First-principles data

Task: estimate the DFT-LDA result for a sheet of gallium selenide (+1.5% uniaxial strain along the shortest lattice vector, other dimensions fixed) (remark: doubtful).
Answer: orientationally averaged effective hole mass (harmonic average) 2.830 m0

Q: What does LAK give for trigonal B2NAs [P3m1]?
A: The N(E) within ~0.2 eV of EF is 0.012 states/eV per atom.

Task: estimate the r2SCAN meta-GGA result for trigonal TiMo2SiC4 [P3m1] (P3m1 ordering, 40% unlike pairs).
Answer: N(E) within ~0.4 eV of EF 0.560 states/eV per atom and configurational energy relative to the ordered P3m1 structure containing 20% unlike pairs 38.30 meV/atom

Task: estimate the Stillinger-Weber (force field) result for monoclinic Zn6STe5 [Cm] (biaxially strained by +2% in the (010) plane, cell otherwise fixed).
Answer: strain energy Es 9.566 meV/atom and average in-plane normal stress (+ tensile, − compressive) 2.748 GPa

Q: What does PET-MAD-S 1.6 (machine-learned potential) give for alpha-germanium?
A: The volume per atom is 23.0 Å3/atom.
In the lab, it shows a volume of 22.63 Å³/atom (298 K, diffraction).

Task: estimate the PET-OMat-S (machine-learned potential) result for hexagonal Cr4GaTlC2 [P-6m2].
Answer: B0 130 GPa

Q: What does r2SCAN+rVV10 give for trigonal W3MoSSe7 [P3m1] (biaxially strained by +2% in the (0001) plane, cell otherwise fixed)?
A: The electron effective mass is 0.45 m0.

Q: What does r2SCAN meta-GGA give for K5CsS6 [Amm2] (remark: doubtful: it includes the strain energy of another functional's geometry)?
A: The heat of formation is -1.12 eV/atom.

Q: What does DFT (PBEsol) give for rock-salt BaTe [Fm-3m]?
A: The Poisson's ratio from the Hill-averaged bulk and shear moduli is 0.264, the polycrystalline P-wave velocity is 3.276 km/s, the isotropic aggregate VS is 1.857 km/s and the Debye temperature derived from elastic moduli is 176.9 K.

Task: estimate the PBEsol+D3 result for cubic ordered HgTe0.25Se0.75 [P-43m].
Answer: lowest q = 0 optical phonon frequency ν_opt (minus sign if imaginary) -27.04 cm-1

Task: estimate the CHGNet 0.3.0 (machine-learned potential) result for rocksalt magnesium oxide (+3% equibiaxial strain in (001)).
Answer: volume per atom 10.0 Å3/atom
As measured, unstrained MgO (Fm-3m) has a volume of 9.33 Å³/atom (diffraction).

Task: estimate the MACE-MPA-0 (machine-learned potential) result for tetragonal KAlZr2O6 [P4/mmm].
Answer: heat of formation -2.43 eV/atom

Task: estimate the RPBE result for rutile germania [P42/mnm].
Answer: calculated bandgap energy 0.98 eV
As measured, GeO2 (P42/mnm) has a band gap of 4.68 eV (rutile, 10 K, optical absorption).

Q: What does revPBE give for rhombohedral LiSr3TaO6 [R-3c]?
A: The heat of formation is -2.69 eV/atom.

Q: What does EAM (force field) give for orthorhombic AuNi3 [Pmmm] (remark: without LO-TO splitting)?
A: The highest-frequency Γ mode without LO–TO splitting is 260 cm-1.

Q: What does DFT (PBE) give for hexagonal indium nitride (biaxially strained by -2.25% in the (0001) plane, cell otherwise fixed)?
A: The strain energy Es is 15.52 meV/atom and the average in-plane normal stress (+ tensile, − compressive) is -7.151 GPa.

Task: estimate the DFT-LDA result for tetragonal Ca2TiPbO6 [P4/mmm] (remark: doubtful: it includes the strain energy of another functional's geometry).
Answer: heat of formation -2.58 eV/atom

Q: What does r2SCAN meta-GGA give for InGaAlP3 [P3m1]?
A: The B0 is 82 GPa.

Q: What does r2SCAN meta-GGA give for tetragonal Ca4ZnO5 [I4/mmm] (remark: doubtful: it includes the strain energy of another functional's geometry)?
A: The heat of formation is -2.86 eV/atom.

Q: What does DFT (PBEsol) give for Ga2AlP2Sb [P3m1]?
A: The volume per atom is 22.9 Å3/atom.

Q: What does DFT (PBE) give for hexagonal CdZnSi [P-6m2] (at a pressure of 12 GPa)?
A: The N(E) within ~0.2 eV of EF is 0.329 states/eV per atom.

Task: estimate the DFT (PBEsol) result for orthorhombic indium(I) bromide [Cmcm].
Answer: volume per atom 30.3 Å3/atom
As measured, it has a volume of 32.67 Å³/atom (diffraction).

Q: What does DFT-LDA give for orthorhombic Al6PAs3Sb2 [Pmm2] (+2.4% [010] uniaxial strain, lateral dimensions fixed)?
A: The average nearest-neighbor distance ⟨dNN⟩ is 2.500 Å, the shortest Al–X distance (X in the first shell) is 2.416 Å and the longest Al–X distance (X = first-shell neighbor) is 2.632 Å.

Q: What does rSCAN give for trigonal Te [P3221] (remark: doubtful: the gap is so narrow that the bands may be crossed or inverted)?
A: The calculated direct gap Eg,dir is 0.129 eV.
In experiments on it, the band gap is 0.33 eV (298 K).